C16H11N3 (P-1) by HLE16 -> calculated band gap 2.08 eV
GaMgF₅ (C2/c, no. 15), -3.6% biaxial strain in the (100) plane, other dimensions held by evGW0@r²SCAN -> calculated band gap 10.92 eV
Cu₂MgSiS₂TeSe (Cc, no. 9) by hybrid DFT (HSE06) -> calculated band gap 0.00 eV
Ga₄Zn₅Ag (R3̄m, no. 166) by r²SCAN+SOC -> calculated band gap 0.00 eV
AuSr₂AsO₆ (C2/m, no. 12), +1.5% biaxial strain in the (010) plane, other dimensions held by mBJ -> calculated band gap 2.47 eV
CH₆BF₄N₃ (R3m, no. 160), at 3 GPa by HISS -> calculated band gap 8.20 eV; vs measured: CH6BF4N3 (R3m) at ambient pressure: optical gap 6.42 eV (UV transmission cut-off edge)
Pb₂BaTe₃ (P3̄m1, no. 164), -0.5% biaxial strain in the (0001) plane by hybrid DFT (HSE06) -> calculated band gap 1.80 eV
GeSe (P6₃/mmc, no. 194), at 1 GPa by MS2 -> calculated band gap 0.00 eV; vs measured: GeSe (orthorhombic, Pnma) at ambient pressure: band gap 1.1 eV (indirect)